DFT results

We ran rev-vdW-DF2 on SnSi2C3 in Imm2 and found that its calculated bandgap is 0.00 eV. We ran PBE+D3(BJ) on a sheet of WMoO4 in Cm (1 layer) and found that its cleavage energy is 0.46 J/m². We ran GGA-PBEsol on the Cd3SSeTe (100) surface in Imm2, #44 (8.9 Å thick) and found that its calculated bandgap is 1.10 eV. When PtCoO2 in R-3m is calculated with WC, the density of states within about 0.4 eV of the Fermi energy is 0.270 states/eV per atom. We ran r²SCAN on a 2D sheet of NbS2 and found that its density of states within about 0.4 eV of the Fermi energy is 0.514 states/eV per atom and its average in-plane Young's modulus Y2D is 86.19 N/m. We ran GGA-PBEsol on Hf3AlC in Cmcm and found that its mean atomic volume is 17.0 A^3/atom. We ran PET-OMat-S (machine-learned potential) on a neutral S-on-W antisite in a sheet of WSSe (36-atom cell, from the pure elements) and found that its E_form is 5.65 eV. We ran GGA-PBEsol on the CdPb3Te4 (11-20) surface in R-3m, #166 (9.0 Å thick) and found that its EA is 3.99 eV. When the (001) surface of HfTi4N5 in I4/m (6.5 Å film) is calculated with GGA-PBEsol, the work function Φ is 2.79 eV. We ran r²SCAN on O'3-NaNiO2 in C2/m and found that its density of states within about 0.4 eV of the Fermi energy is 0.102 states/eV per atom, its spin polarization near the Fermi level is 99.12 % and its maximum local spin moment is 0.833 Bohr magnetons. Experimentally, it has an ordered moment of 1 μB (monoclinic Jahn-Teller distorted layered structure, powder, for Ni, neutron diffraction). We ran GGA-PBEsol on Pd3PtS4Se4 in P-1, #2 and found that its E_f is -0.29 eV per atom. When the N2SiTi (11-20) surface in R-3m, #166 (4.2 Å thick) is calculated with GGA-PBE, the density of states within about 0.2 eV of the Fermi energy is 0.527 states/eV per atom.